Calculated properties

With PBE, we obtain for YGa2N3 (Cmcm) (on the lattice of YSc2N3) a lowest optical phonon frequency at Γ (imaginary shown as negative) of -256.2 cm⁻¹.
With PET-OMAD-S (machine-learned potential), we obtain for wurtzite copper(I) iodide a lowest optical phonon frequency at Γ (imaginary shown as negative) of 38.85 cm⁻¹.
Calculations on monoclinic Sr2HfPbO6 (C2/m) with MACE-MPA-0 (machine-learned potential) yield a lowest optical phonon frequency at Γ (imaginary shown as negative) of 69.72 cm⁻¹.
Calculations on rhombohedral In2S3 (indium sulfide) (R-3m) (+1.5% biaxial strain in the (0001) plane, other dimensions held) with LDA yield a lowest optical phonon frequency at Γ (imaginary shown as negative) of -99.84 cm⁻¹.
With PBEsol, we obtain for rhombohedral Sc2InAlO6 (R3) a lowest optical phonon frequency at Γ (imaginary shown as negative) of 167.1 cm⁻¹.
Calculations on 1T-titanium diselenide (P-3m1) with optB88-vdW yield a lowest optical phonon frequency at Γ (imaginary shown as negative) of 125.5 cm⁻¹.
With PBE, we obtain for tetragonal Pb2ZrTiO6 (PZT 50/50) (P4mm) a lowest optical phonon frequency at Γ (imaginary shown as negative) of 46.30 cm⁻¹, a mean clamped-ion dielectric constant of 6.171, a direction-averaged n(0) of 2.484 and an extraordinary minus ordinary refractive index of -0.085. When PbZr0.5Ti0.5O3 (alloy, P4mm) is measured, the refractive index is 2.54 (film, ellipsometry at 633 nm). When PbZr0.5Ti0.5O3 (perovskite, P4mm) is measured, the electronic permittivity is 5.64 (film, spectroscopic ellipsometry).
Calculations on cubic AlN (aluminum nitride) (F-43m) (+2% biaxial strain in the (111) plane) with MACE-MPA-0+D3(BJ) (machine-learned potential) yield a lowest optical phonon frequency at Γ (imaginary shown as negative) of 598.5 cm⁻¹.
With MACE-MPA-0 (machine-learned potential), we obtain for trigonal Li2PbSiO4 (P3_121) a lowest optical phonon frequency at Γ (imaginary shown as negative) of -38.29 cm⁻¹.
Calculations on orthorhombic Ga2AlP2As (Imm2) with PBEsol yield a lowest optical phonon frequency at Γ (imaginary shown as negative) of 93.38 cm⁻¹.
With GFN1-xTB (tight binding), we obtain for rhombohedral TlGa3AlAs5 (R3m) a lowest optical phonon frequency at Γ (imaginary shown as negative) of 21.28 cm⁻¹.
With rigid-ion Morse (force field), we obtain for TiSnSi2O8 (Immm) a lowest optical phonon frequency at Γ (imaginary shown as negative) of -172.7 cm⁻¹.
Calculations on trigonal HgZnSeTe (P3m1) with r²SCAN yield a lowest optical phonon frequency at Γ (imaginary shown as negative) of 25.04 cm⁻¹.
Calculations on beta-silicon nitride (+2.25% uniaxial strain along [0001]) with WC yield a lowest optical phonon frequency at Γ (imaginary shown as negative) of 167.5 cm⁻¹.
Calculations on orthorhombic In5GaN6 (Pmm2) with r²SCAN yield a lowest optical phonon frequency at Γ (imaginary shown as negative) of 66.29 cm⁻¹.
Calculations on tetragonal CaSnO2 (P4mm) with rev-vdW-DF2 yield a lowest optical phonon frequency at Γ (imaginary shown as negative) of 160.0 cm⁻¹.
With MACE-MPA-0 (machine-learned potential), we obtain for orthorhombic NbOsO4 (Cmmm) a lowest optical phonon frequency at Γ (imaginary shown as negative) of 63.42 cm⁻¹.
With PBEsol, we obtain for trigonal Mg2ZnO3 (P-3m1) a lowest optical phonon frequency at Γ (imaginary shown as negative) of 142.7 cm⁻¹ and a mean clamped-ion dielectric constant of 3.719.
Calculations on tetragonal HfZrN2 (P4/nmm) with PBE yield a lowest optical phonon frequency at Γ (imaginary shown as negative) of 112.7 cm⁻¹.
Calculations on orthorhombic InAlPAs (Pmm2) (-4.5% biaxial strain in the (001) plane, other dimensions held) with PBEsol yield a lowest optical phonon frequency at Γ (imaginary shown as negative) of 57.39 cm⁻¹, a mean clamped-ion dielectric constant of 10.02 and a direction-averaged n(0) of 3.165.
Calculations on cubic SrB6 (strontium hexaboride) (Pm-3m) (-2.4% uniaxial strain along [110]) with vdW-DF-C09 yield a lowest optical phonon frequency at Γ (imaginary shown as negative) of 151.6 cm⁻¹.
Calculations on tetragonal CaF2 (calcium fluoride) (P4_2/mnm) (+3.6% biaxial strain in the (001) plane) with PBE yield a lowest optical phonon frequency at Γ (imaginary shown as negative) of 84.68 cm⁻¹, a mean clamped-ion dielectric constant of 2.043, a direction-averaged n(0) of 1.429 and an extraordinary minus ordinary refractive index of 0.031. In the lab, CaF2 (Fm-3m) shows a size of the birefringence of 0.0025 (evaporated film, from columnar microstructure, optic axis normal to film). In the lab, unstrained CaF2 (Fm-3m) shows an electronic permittivity of 2.05. In the lab, unstrained CaF2 (fluorite, Fm-3m) shows a refractive index of 1.43 (at 1000 nm).
With MACE-MPA-0 (machine-learned potential), we obtain for trigonal MgZn3S3Te (P3m1) (-1.5% uniaxial strain along [11-20]) a lowest optical phonon frequency at Γ (imaginary shown as negative) of 38.31 cm⁻¹.
Calculations on tetragonal TaWAl6 (P4/mmm) with PBE yield a lowest optical phonon frequency at Γ (imaginary shown as negative) of 87.76 cm⁻¹.